Calculated properties

Within DD-RSH-CAM, monoclinic Y2O3 [C2/m, monoclinic] is found to have a computed smallest direct gap of 7.317 eV. As measured, Y2O3 (bixbyite, Ia-3) has a band gap of 5.5 eV.

PtTe [R-3m] (-2.4% uniaxial strain along [1-100]) was studied in rev-vdW-DF2, where its computed band gap equals 0.00 eV. Experiment gives unstrained PtTe (R-3m) a band gap of 0 eV (a metal, no gap).

Ca4HgO5 [I4/m, tetragonal] was studied in OFR2 (remark: doubtful), where its hole mass (harmonic mean over directions) equals 1.681 m_e.

Na2YBiTe3Se [Pm] was studied in DFT (PBEsol), where its lowest optical phonon at the zone centre (negative if imaginary) equals 40.90 cm⁻¹, its mean electronic relative permittivity equals 9.567 and its long-wavelength refractive index (mean over directions) equals 3.093.

Within r2SCAN meta-GGA, In3Ga2P2As3 [C2, monoclinic] is found to have a volume of 25.0 Å³/atom.

Within r2SCAN+D3(BJ), VMoNbS6 [Cm] (+1% biaxial strain in the (001) plane) is found to have a lattice constant a of 16.89 Å, a lattice constant b of 3.256 Å, a lattice constant c of 6.265 Å, a density of 4.372 g/cm³, a mean distance to the nearest neighbour of 2.380 Å and a shortest distance from Nb to its first shell of neighbours of 2.442 Å.

Within r2SCAN meta-GGA, rutile RuO2 is found to have a density of states within about 0.4 eV of the Fermi level of 0.603 states/eV per atom, a Drude plasma energy (mean over directions) of 3.448 eV, a Drude plasma energy (in the basal plane) of 3.500 eV, a Drude plasma energy (along c) of 3.340 eV, a resistivity times mean free path, ρλ (mean over directions) of 13.99 10⁻¹⁶ Ω m² and a resistivity times mean free path, ρλ (in the basal plane) of 13.63 10⁻¹⁶ Ω m². In the lab, RuO2 (P42/mnm) shows a plasma energy of 5.22 eV (Drude term of Drude-Lorentz fit, bulk) and a plasma energy of 3.16 eV (in the basal plane, for light polarised along a, at 10 K and at room temperature, from optical reflectivity, on a single crystal).

Ca4As2BrI [R-3m, rhombohedral] (at the lattice parameters of Sr4As2BrI) was studied in r2SCAN meta-GGA (remark: without LO-TO splitting), where its highest zone-center phonon equals 207 cm-1.

Within HSE06 hybrid DFT, NaAuICl [R3m, rhombohedral] is found to have a computed smallest direct gap of 3.809 eV.

Within PBEsol+SOC, ZrPd [P4/nmm, tetragonal] (at the lattice parameters of TaPd) is found to have a density of states within about 0.2 eV of the Fermi level of 0.777 states/eV per atom.

Within revM11, CsRbZnS [F-43m] is found to have a computed smallest direct gap of 7.460 eV.

BaAu2Sn [R-3m, rhombohedral] was studied in r2SCAN+SOC, where its formation energy equals -0.61 eV/atom.

Within DFT (PBEsol), FrRb2Ag3As2 [R-3m] (on the lattice of FrRb2Ag3Sb2) (remark: without LO-TO splitting) is found to have a highest zone-center phonon of 219 cm-1.

Within HSE06 hybrid DFT, SnSi4C [Imm2] (at 4 GPa) is found to have a computed band gap of 0.00 eV.

Within DFT (PBEsol), KZnSb [P63/mmc] is found to have a formation energy of -0.37 eV/atom.

Within PET-MAD-S 1.6 (machine-learned potential), In4NP2As [P3m1, trigonal] is found to have a lowest optical phonon at the zone centre (negative if imaginary) of 40.38 cm⁻¹.